Calculated properties

| compound | space group | system | theory | result | expt. |
|---|---|---|---|---|---|
| YSc₂Se₃ (yttrium scandium selenide) | #164 | on the lattice of YSc2S3 | SCAN+rVV10 | D(E) averaged from about 0.2 eV below to about 0.2 eV above E_F 0.448 states/eV per atom | - |
| TiRuAl₅ intermetallic | #123 | -2% biaxial strain in the (001) plane | HSE06 | D(E) averaged from about 0.2 eV below to about 0.2 eV above E_F 0.257 states/eV per atom | - |
| Cu₆Sn intermetallic | #166 | +2.25% biaxial strain in the (10-10) plane, other dimensions held | GGA-PBEsol | D(E) averaged from about 0.2 eV below to about 0.2 eV above E_F 0.306 states/eV per atom; strain energy 11.81 meV atom⁻¹; average in-plane normal stress (+ tensile, − compressive) 6.095 GPa | - |
| Fe3S4 | R-3m | on the lattice of Bi3S4 | HSE06 | D(E) averaged from about 0.2 eV below to about 0.2 eV above E_F 0.411 states/eV per atom; spin polarization near the Fermi level 39.77 %; largest local magnetic moment (spin contribution) 3.735 μ_B | unstrained Fe3S4 (Fd-3m): ordered moment 3 μB (for Fe, 10 K, neutron powder diffraction) |
| W₂Ta₃Ni intermetallic | #123 | - | r²SCAN | D(E) averaged from about 0.2 eV below to about 0.2 eV above E_F 0.882 states/eV per atom | - |
| BaCuF₆ (barium copper fluoride) | #166 | - | MS-PBEl | D(E) averaged from about 0.2 eV below to about 0.2 eV above E_F 0.468 states/eV per atom; spin polarization near the Fermi level 99.98 %; largest local magnetic moment (spin contribution) 0.605 μ_B | - |
| Sc₃PtCu₂Al₃ intermetallic | #189 | - | AM05 | D(E) averaged from about 0.2 eV below to about 0.2 eV above E_F 0.568 states/eV per atom | - |
| MnCuZn6 | P4/mmm | +1% biaxial strain in the (001) plane | LDA | D(E) averaged from about 0.2 eV below to about 0.2 eV above E_F 0.355 states/eV per atom; spin polarization near the Fermi level -23.08 %; largest local magnetic moment (spin contribution) 2.774 μ_B | - |